{"compound": "LiPd₂Ni₉", "space_group": "P3̄m1, No. 164", "method": "PET-OMat-S (machine-learned potential)", "remark": "without LO-TO splitting", "highest Γ-point phonon frequency [cm⁻¹]": 450}
{"compound": "Mg₂CdHgSe₄", "space_group": "I4̄, No. 82", "method": "HSE06", "remark": "without LO-TO splitting", "highest Γ-point phonon frequency [cm⁻¹]": 287}
{"compound": "Na₄RaP₂", "space_group": "R3̄m, No. 166", "system": "[11̄00] axis strained uniaxially by -2%", "method": "PET-MAD-S 1.6+D3(BJ) (machine-learned potential)", "remark": "without LO-TO splitting", "highest Γ-point phonon frequency [cm⁻¹]": 270}
{"compound": "YSc₂Ga₂N₅", "space_group": "R3̄m, No. 166", "method": "r2SCAN", "remark": "without LO-TO splitting", "highest Γ-point phonon frequency [cm⁻¹]": 661}
{"compound": "Ge₅SiN₈", "space_group": "F4̄3m, No. 216", "system": "under biaxial strain of +0.75% in the (111) plane", "method": "PBEsol", "remark": "without LO-TO splitting", "highest Γ-point phonon frequency [cm⁻¹]": 839}
{"compound": "ThOsH6", "space_group": "R-3m", "method": "SevenNet-l3i5 (machine-learned potential)", "remark": "without LO-TO splitting", "highest Γ-point phonon frequency [cm⁻¹]": 2151}
{"compound": "zinc tungstate (ZnWO₄)", "space_group": "I4₁/a, No. 88", "method": "PET-OMat-S (machine-learned potential)", "remark": "without LO-TO splitting", "highest Γ-point phonon frequency [cm⁻¹]": 829, "measured": "ZnWO4 (P2/c): highest zone-centre phonon 906.9 cm⁻¹ (Raman scattering)"}
{"compound": "inverse perovskite La₃InO", "system": "[110] axis strained uniaxially by +1.5%", "method": "r2SCAN", "remark": "without LO-TO splitting", "highest Γ-point phonon frequency [cm⁻¹]": 333}
{"compound": "InGa3Al4Sb8", "space_group": "R3m", "method": "PBEsol", "remark": "without LO-TO splitting", "highest Γ-point phonon frequency [cm⁻¹]": 323}
{"compound": "lutetium oxysulfide (Lu₂O₂S)", "space_group": "P6₃/mmc, No. 194", "method": "PBEsol", "remark": "without LO-TO splitting", "highest Γ-point phonon frequency [cm⁻¹]": 537}
{"compound": "CsLiZrBr₄Cl₂", "space_group": "C2, No. 5", "method": "PBEsol", "remark": "without LO-TO splitting", "highest Γ-point phonon frequency [cm⁻¹]": 315}
{"compound": "Pb₄HgSSe₄", "space_group": "R3m, No. 160", "method": "HSE06", "remark": "without LO-TO splitting", "highest Γ-point phonon frequency [cm⁻¹]": 222}
{"compound": "laitakarite (Bi₄Se₂S)", "system": "at 1.5 gigapascals", "method": "LDA", "remark": "without LO-TO splitting", "highest Γ-point phonon frequency [cm⁻¹]": 225}
{"compound": "Mg₂Mo₃O₈", "space_group": "P6₃mc, No. 186", "method": "r2SCAN", "remark": "doubtful: the cells may differ in a second way, such as a distortion that only some of them made, so their differences needn't come from the stated change; without LO-TO splitting", "highest Γ-point phonon frequency [cm⁻¹]": 857}
{"compound": "Y₃Sc₂AlN₆", "space_group": "Cmmm, No. 65", "method": "r2SCAN", "remark": "without LO-TO splitting", "highest Γ-point phonon frequency [cm⁻¹]": 599}
{"compound": "TeSe₂", "space_group": "C2, No. 5", "system": "[010] axis strained uniaxially by -0.8%", "method": "optB86b-vdW", "remark": "doubtful: it relaxed to a cell whose proportions differ from the given one's by over 8%; without LO-TO splitting", "highest Γ-point phonon frequency [cm⁻¹]": 169}
{"compound": "RuLiO₃", "space_group": "Pmmm, No. 47", "method": "PBEsol", "remark": "without LO-TO splitting", "highest Γ-point phonon frequency [cm⁻¹]": 829}
{"compound": "InGa₃P₃As", "space_group": "P3m1, No. 156", "method": "GFN1-xTB (tight binding)", "remark": "without LO-TO splitting", "highest Γ-point phonon frequency [cm⁻¹]": 365}
{"compound": "BeCdGeS₃O", "space_group": "P1, No. 1", "system": "under biaxial strain of +2% in the (010) plane", "method": "r2SCAN", "remark": "without LO-TO splitting", "highest Γ-point phonon frequency [cm⁻¹]": 781}
{"compound": "c-boron nitride", "system": "[001] axis strained uniaxially by +1.2%", "method": "PBEsol", "remark": "without LO-TO splitting", "highest Γ-point phonon frequency [cm⁻¹]": 1044, "measured": "unstrained BN (zinc blende (cubic), F-43m): highest zone-centre phonon 1056 cm⁻¹ (Raman scattering)"}
{"compound": "RbCdIrBr₄Cl₂", "space_group": "C2, No. 5", "system": "under biaxial strain of +2.4% in the (100) plane", "method": "r2SCAN", "remark": "without LO-TO splitting", "highest Γ-point phonon frequency [cm⁻¹]": 309}
{"compound": "Cd₂Zn₃S₂Te₃", "space_group": "R3m, No. 160", "system": "under biaxial strain of +2.4% in the (0001) plane", "method": "Stillinger-Weber (force field)", "remark": "without LO-TO splitting", "highest Γ-point phonon frequency [cm⁻¹]": 408}
{"compound": "CaAl₂C₂", "space_group": "P3̄m1, No. 164", "method": "PET-MAD-S 1.6 (machine-learned potential)", "remark": "without LO-TO splitting", "highest Γ-point phonon frequency [cm⁻¹]": 588}
{"compound": "α-calcium fluoride", "system": "starting from the Immm structure", "method": "PET-OMAD-S (machine-learned potential)", "remark": "without LO-TO splitting", "highest Γ-point phonon frequency [cm⁻¹]": 317, "measured": "highest zone-centre phonon 320 cm⁻¹ (fluorite, Raman spectroscopy)"}